Calculations on the (11-20) surface of La7Ti8Sb8O45(BO3) (P3) with r2SCAN yield a surface energy σ of 1.15 J m⁻².

With r2SCAN+rVV10, we obtain for Ba5Bi2Te2 (R-3m, no. 166) a formation energy of -1.51 eV/atom.

With r2SCAN+rVV10, we obtain for Si3As (P-3m1, no. 164) a density of 3.07 g/cm³, an energy relative to competing phases of 23 meV atom⁻¹ and an energy of cohesion of 4.41 eV/atom.

Calculations on SrCa2AlO4F (I4/mcm, no. 140) with PBEsol ΔSCF, scaled to measurement yield an energy of the first 4f→5d absorption band of Ce³⁺ of 3.14 eV and an emission energy Eem of the 5d → 4f transition of Ce³⁺ of 2.98 eV.

With r2SCAN, we obtain for Zr2ReAl3 (P63/mmc, no. 194) a G of 99 GPa and a tensile modulus of 244 GPa.

Calculations on La4Zn2O (I4/mmm, no. 139) with r2SCAN+rVV10 yield a total magnetic moment per atom of 0.00 μB per atom.

Calculations on Ba3AgCdS3F3 (C222, no. 21) with G0W0 from r2SCAN (with r2SCAN's spin-orbit coupling added) yield a calculated G0W0+SOC direct band gap of 3.55 eV and a calculated energy of the minimum direct gap above Eg in G₀W₀ with SO coupling of 0.00 eV.

With GW (G0W0 from r2SCAN), we obtain for Ba3Sr3Be2O8 (R32, no. 155) (start: r²SCAN) a calculated VBM–CBM gap of 5.18 eV.

With r2SCAN, we obtain for Th2Te3Se3 (Pm, no. 6) a cell volume per atom of 33.2 Å3/atom.

Calculations on Ba7PbO8 (R3m) with r2SCAN yield a formation energy of -2.57 eV/atom.

Calculations on Li7MgScHf6N12 (C2, no. 5) with r2SCAN yield a G of 134 GPa and a tensile modulus of 316 GPa.

Calculations on Ba2SrO2(O2) (P4/nmm, no. 129) with r2SCAN yield a static relative permittivity of 23.8.

Calculations on HgSnSe (Cmme, no. 67) with r2SCAN+rVV10 yield a formation energy of -0.28 eV/atom.

With r2SCAN, we obtain for InZr3N2 (P63/mmc, no. 194) a formation energy E_f of the most favorable swap defect between two different elements of 3.28 eV.

With r2SCAN+rVV10, we obtain for Li10PbHg5Sn4Te20 (I222) a cell volume per atom of 32.4 Å3/atom.

With r2SCAN, we obtain for AcInO3 (R3c, no. 161) a cell volume per atom of 14.7 Å3/atom.